Q: What does SevenNet-0 (machine-learned potential) give for galena (PbS) (space group Fm-3m) (at 4.5 GPa)?
A: The volume is 25.1 Å³ per atom.
In experiments on PbS (Fm-3m) at ambient pressure, the volume is 25.98 Å³/atom (200 K, diffraction).

Q: What does GGA-PBE give for WTa2CN2 (space group P-6m2)?
A: The volume is 10.8 Å³ per atom.

Task: estimate the LDA result for cubic ZrC.
Answer: volume 12.6 Å³ per atom
Experimentally, ZrC (Fm-3m) has a volume of 12.98 Å³/atom (298 K, diffraction).

Task: estimate the PET-OMat-S (machine-learned potential) result for NbZrTi2N4 (space group P4/mmm).
Answer: volume 10.7 Å³ per atom

Task: estimate the SevenNet-0+D3(BJ) (machine-learned potential) result for NaCl (+0.75% biaxial strain in the (001) plane).
Answer: volume 22.0 Å³ per atom
In experiments on unstrained NaCl (Fm-3m), the volume is 22.43 Å³/atom (298 K, diffraction).

Q: What does r²SCAN give for B1 CaS (+1.6% biaxial strain in the (111) plane)?
A: The volume is 23.7 Å³ per atom.
In experiments on unstrained CaS (Fm-3m), the volume is 23.03 Å³/atom (diffraction).

Task: estimate the GGA-PBE result for VCl2 (space group Fm-3m).
Answer: volume 20.2 Å³ per atom

Q: What does GFN1-xTB (tight binding) give for zinc-blende BP (space group F-43m) (+1% uniaxial strain along [111])?
A: The volume is 12.1 Å³ per atom.
As measured, unstrained BP (F-43m) has a volume of 11.77 Å³/atom (diffraction).

Q: What does PW91 give for layered LiRhO2 (space group R-3m)?
A: The volume is 9.7 Å³ per atom.

Task: estimate the MACE-MPA-0 (machine-learned potential) result for TaVO4 (space group I-4m2).
Answer: volume 12.9 Å³ per atom

Task: estimate the GGA-PBEsol result for Hf2Si (space group I4/mcm).
Answer: volume 18.2 Å³ per atom

Q: What does SevenNet-l3i5 (machine-learned potential) give for InNaSe2 (space group R-3m) (-3.6% biaxial strain in the (0001) plane)?
A: The volume is 23.7 Å³ per atom.
As measured, unstrained InNaSe2 (R-3m) has a volume of 23.79 Å³/atom (diffraction).